Calculated properties

We ran PET-MAD-S 1.6 (machine-learned potential) on ordered In0.5Al0.5N [No. 156] (-0.8% uniaxial strain along [1-100]) and found that its mean lattice thermal conductivity at 300 K is 96.08 W/(m K), its lattice thermal conductivity across the c axis at 300 K is 105.9 W/(m K), its lattice thermal conductivity along the c axis at 300 K is 76.42 W/(m K) and its mean lattice thermal conductivity at 300 K with a single isotope of each element is 97.29 W/(m K).
We ran r²SCAN on Mg3Rh3In [No. 166] and found that its energy of formation is -0.5 eV per atom.
We ran HISS on Mn2Co3Tl [Cmmm] (on the lattice of Mn2Co3Al) and found that its net moment is 2.3 μB per atom.
We ran GGA-PBEsol on Ta2AsPO10 [No. 115] and found that its mean electron mass is 0.76 electron masses.
We ran optPBE-vdW on InGaAsSb [P4mm] (-0.75% biaxial strain in the (001) plane) and found that its volume is 27 Å³ per atom.
When half-Heusler NbIrGe [F-43m] is calculated with GGA-PBEsol, the mean electron mass is 0.22 electron masses.
We ran DFT-LDA on HP3-SiS2 (-0.8% biaxial strain in the (110) plane) and found that its volume is 20 Å³ per atom. Experimentally, unstrained SiS2 (I-42d) has a volume of 21.34 Å³/atom (diffraction).
We ran MS-PBEl on Fe4HfSi3 [No. 123] (-3% biaxial strain in the (001) plane, other dimensions held) and found that its energy relative to the unstrained cell is 41.11 meV/atom and its mean in-plane stress, positive in tension is -20.56 GPa.
We ran GGA-PBEsol on CrB-type ScSi (-2% uniaxial strain along [010]) and found that its density of states within about 0.2 eV of the Fermi level is 0.515 states/eV per atom, its mean Fermi velocity is 4.338 10⁵ m/s, its energy relative to the unstrained cell is 5.582 meV/atom and its uniaxial stress, positive in tension is -5.195 GPa.
When NiAs-type ScTe [No. 194] is calculated with WC (remark: doubtful), the mean Fermi velocity is 2.855 10⁵ m/s.
When CsSrScI6 [P312] is calculated with GGA-PBEsol, the energy of formation is -1.7 eV per atom.
We ran r²SCAN on Ta2Nb2AsSb3 [No. 25] and found that its energy of formation is -0.2 eV per atom.